Computed values

When ordered In1.5Al0.5NSb [Amm2] is calculated with PET-OMat-S (machine-learned potential) (remark: without LO-TO splitting), the highest phonon wavenumber at q = 0 (without LO–TO splitting) is 565 cm^-1.
We ran PBEsol on chalcopyrite CuGaSe2 ((110) plane strained biaxially by -0.8%) and found that its volume is 22 Å³ per atom. When unstrained CuGaSe2 (I-42d) is measured, the volume is 21.76 Å³/atom (293 K, diffraction).
When Mn2P [P6_3/mmc] is calculated with r2SCAN, the calculated band gap is 0.0 eV. Experimentally, Mn2P (P-62m) has a band gap of 0 eV (a metal, no gap).
We ran r²SCAN+SOC on Ta5Al [C2/m] (at 6 gigapascals) and found that its N(E) within ~0.2 eV of E_F is 0.758 states/eV per atom.
We ran PBEsol on HfTi3SiC2 [Cmcm] and found that its calculated band gap is 0.0 eV.
We ran PET-MAD-S 1.6 (machine-learned potential) on In3BAl2Sb6 [Pmm2] and found that its Debye temperature (elastic) is 233.0 K.
When TlHF2 [P63/mmc] is calculated with PBEsol, the calculated band gap is 3.6 eV.
When BaSrCdLaTe4 [Imma] (Imma configuration, 50% heteroatomic pairs) is calculated with r²SCAN+SOC (remark: doubtful: the average over energy may be far from the value at the Fermi level itself, and can even change the other way), the N(E) within ~0.4 eV of E_F is 0.464 states/eV per atom.
When TiMoPt4Ag2 [P-4m2] is calculated with EAM (force field), the C44 is 65.53 GPa, the polycrystalline Poisson's ratio ν (Hill average) is 0.391, the isotropic aggregate V_P is 4.021 km/s, the speed of sound (shear waves, polycrystal) is 1.703 km/s and the Debye temperature (elastic) is 229.2 K.
We ran OFR2 on Cs2ZnCl3F2 [Amm2] (uniaxial [010] strain of +1%, laterally clamped) and found that its calculated band gap is 0.0 eV.
When In2Ga5N5Sb2 [R3m] is calculated with r2SCAN, the theoretical density is 6.394 g/cm^3, the mean nearest-neighbour distance is 2.167 Å, the lattice parameter a is 3.343 Å, the lattice constant c is 71.79 Å and the mean bond length between the N site and its 4 nearest neighbours is 2.041 Å.
We ran r2SCAN on Sr2CaCoS6 [P2_1/c] (spin-polarized, FM) and found that its volume is 22 Å³ per atom.
We ran rev-vdW-DF2 on VOCl2 [C2/m] (lattice fixed to that of NbOCl2) and found that its N(E) within ~0.4 eV of E_F is 0.391 states/eV per atom, its near-E_F spin polarization is 96.10 % and its maximum local spin moment is 1.082 μB.
When Mo2CrN [P6_3/mmc] is calculated with mBEEF, the N(E) within ~0.2 eV of E_F is 0.595 states/eV per atom, the near-E_F spin polarization is 44.17 % and the maximum local spin moment is 3.128 μB.
When ThCr2Ge2 [I4/mmm] (at 5 gigapascals) is calculated with r2SCAN, the net magnetic moment μ is 0.0 Bohr magnetons per atom.
We ran PET-OMAD-S (machine-learned potential) on NbO [Pm-3m] (-0.75% uniaxial strain along [111]) and found that its volume is 12 Å³ per atom. As measured, unstrained NbO (Pm-3m) has a volume of 12.44 Å³/atom (diffraction).
When Mn4CdGaC2 [P-6m2] is calculated with PBEsol, the volume is 11 Å³ per atom.
We ran TM on Fe6Ga2N [P4/mmm] ((001) plane strained biaxially by +2.4%) and found that its net magnetic moment μ is 1.2 Bohr magnetons per atom.
We ran SCAN on ordered Sn0.5Si0.5As [I-42d] and found that its heat of formation is 0.1 eV per atom.
We ran r2SCAN on PbHg4SeTe4 [Imm2] and found that its hole effective mass m_h* harmonically averaged over directions is 2.313 m0.
When IrRh2Fe3Pt2 [Fmmm] (on the lattice of IrRh2Fe3Co2) is calculated with PBEsol, the calculated band gap is 0.0 eV.
When Ag3AsS4 [Pmn21] (at 2 GPa) is calculated with PET-OMat-S+D3(BJ) (machine-learned potential), the volume is 21 Å³ per atom. Measurements on Ag3AsS4 (Pmn21) at ambient pressure find a volume of 22.33 Å³/atom (diffraction).
We ran r2SCAN on CaV2O6 [C2/m] ([010] axis strained uniaxially by -0.5%) and found that its energy difference ΔE with respect to the unstrained lattice is 0.200 meV per atom and its uniaxial tensile stress (negative in compression) is -0.801 GPa.
When Os4Pd5 [I4/mmm] is calculated with HSE06, the calculated band gap is 0.0 eV.